Simulation summary

r²SCAN run on YNiSi in Pnma finished: bulk modulus = 116 GPa
r²SCAN run on Rh3In3Sn(001) surface in No. 11, slab: large finished: ΔE_H* (r2SCAN) = -0.36 eV, ΔE_S* (r2SCAN) = -0.84 eV, hydrogen adsorption energy minus sulfur adsorption energy with the r2SCAN meta-GGA functional = 0.48 eV
HSE06 run on mercury(II) iodide nitrate in No. 62 finished: computed direct band gap = 3.69 eV, bandgap calculated with spin–orbit coupling (SOC) = 3.65 eV
r2SCAN+rVV10 run on MnSn3O8 in No. 65 finished: bulk modulus = 218 GPa
r²SCAN run on ScTi2Si6 in No. 63 finished: formation energy per atom = -0.53 eV/atom
PBEsol run on Ti2GaAl4Si in No. 65 finished: mean atomic volume = 15.1 Å3/atom
r²SCAN run on ZrSF2 in No. 51 finished: formation energy per atom = -3.14 eV/atom
RPBE run on SrCaNi(001) surface in No. 11 finished: RPBE ΔE_ads(*H) = -0.46 eV, ΔE_ads(CO) at the RPBE level = -0.65 eV, RPBE adsorption energy of H relative to that of CO = 0.19 eV
r2SCAN+rVV10 run on Rb2CuNbTe4 in No. 5, neutral V_Cu, Cu-rich growth conditions finished: E_form = 1.17 eV
r²SCAN run on α-Sr2Cu(BO3)2 finished: mean atomic volume = 12.3 Å3/atom [lab value: volume 12.26 Å³/atom (diffraction)]
r2SCAN+rVV10 run on Na8Au2Te5Cl30 in No. 2 finished: ρ_calc = 3.16 g/cm³, E_coh = 2.73 eV/atom
r2SCAN+rVV10 run on ZrTiFeNiSb2 in No. 160 finished: bulk modulus = 143 GPa